With DFT (LDA), we obtain for Ru2AsS in Pmm2 (at 5 GPa) an a-axis length of 2.838 Å, a lattice parameter b of 3.509 Å, a c-axis length of 5.723 Å, a density of 9.006 g/cc, a mean NN distance of 2.361 Å and a shortest Ru nearest-neighbour distance of 2.287 Å.
With PBE+D3(BJ), we obtain for α-ZrNI in Pmmn an a-axis length of 3.735 Å, a lattice parameter b of 4.100 Å, a c-axis length of 9.367 Å, a density of 5.374 g/cc and a mean NN distance of 2.413 Å. In experiments on it, a = 4.114, b = 3.724, c = 9.431 Å (on the paper's own axes) and the density is 5.31 g/cm³ (FeOCl type, X-ray density, X-ray powder diffraction).